First-principles data

monoclinic Li7Mn4CoO12 (C2)
functional: DFT-r2SCAN
remark: not the ground state
V/N: 8.4 Å³/atom

triclinic In4SeS3 (P1), (001)-plane biaxial strain: -0.75%
functional: PET-OMAD-S+D3(BJ) (machine-learned potential)
V/N: 21.8 Å³/atom

cubic SrF2 (Fm-3m)
functional: WC
V/N: 15.8 Å³/atom
expt.: volume 16.26 Å³/atom (diffraction)

rhombohedral VMoSiN (R3m), under an applied pressure of 1.5 GPa
functional: DFT-PBE
V/N: 11.8 Å³/atom

triclinic CuC2N2S2 (P-1)
functional: vdW-DF-cx
V/N: 16.7 Å³/atom
expt.: volume 17.25 Å³/atom (300 K, diffraction)

monoclinic Co2Ni2SiGe3 (Pm), -3% strain applied along the [010] axis
functional: MACE-MPA-0 (machine-learned potential)
V/N: 13.0 Å³/atom

hexagonal CaAgAs (P63/mmc)
functional: DFT-PBEsol
V/N: 21.6 Å³/atom
expt.: CaAgAs (P-62m): volume 21.32 Å³/atom (diffraction)

h-BN (P63/mmc), +0.75% uniaxial strain along [1-100]
functional: rVV10
V/N: 9.2 Å³/atom
expt.: unstrained BN (P63/mmc): volume 9.04 Å³/atom (diffraction)

GaAlP2 (P3m1), -0.5% uniaxial strain along [0001]
functional: CHGNet 0.3.0+D3(BJ) (machine-learned potential)
V/N: 20.1 Å³/atom

hexagonal InAlGe (P63/mmc), under an applied pressure of 8 GPa
functional: SevenNet-l3i5 (machine-learned potential)
V/N: 18.6 Å³/atom

hexagonal SrCaO2 (P-6m2)
functional: DFT-PBE
V/N: 15.8 Å³/atom

trigonal Ga2AlP3 (P3m1)
functional: DFT-PBEsol
V/N: 20.6 Å³/atom

orthorhombic ZnCl2
functional: PET-OMat-S+D3(BJ) (machine-learned potential)
V/N: 24.7 Å³/atom
expt.: ZnCl2 (P21/c): volume 25.33 Å³/atom (diffraction)

monoclinic WMo7 (P2/m), (100)-plane biaxial strain: +1.6%
functional: DFT-PBE
V/N: 16.1 Å³/atom

trigonal Li2FeP2S6 (P312)
functional: MACE-MPA-0 (machine-learned potential)
V/N: 19.1 Å³/atom

RuCo3Si4 (R3), -0.5% uniaxial strain along [1-100]
functional: SevenNet-0 (machine-learned potential)
V/N: 11.4 Å³/atom

tetragonal PbSi3 (P-4m2)
functional: DFT-PBEsol
V/N: 24.1 Å³/atom

tetragonal C3Si (P-4m2), (001)-plane biaxial strain: -1%
functional: GFN1-xTB (tight binding)
V/N: 8.1 Å³/atom

Ta5VN6 (P-6), -0.5% uniaxial strain along [1-100]
functional: DFT-r2SCAN
V/N: 11.1 Å³/atom

orthorhombic Tl2FeGaF7 (Imma)
functional: PBE+U
V/N: 16.5 Å³/atom

hexagonal Y5Si3 (P63/mcm), -1.5% strain applied along the [0001] axis
functional: DFT-PBEsol
V/N: 23.6 Å³/atom

trigonal MgCd3Zn2O6 (P3m1)
functional: DFT-PBE
V/N: 14.6 Å³/atom

rock-salt TiC (Fm-3m)
functional: DFT-PBE
V/N: 10.2 Å³/atom
expt.: volume 10.13 Å³/atom (diffraction)

SnSi6C7 (R3m), at 8 GPa
functional: DFT-PBE
V/N: 10.9 Å³/atom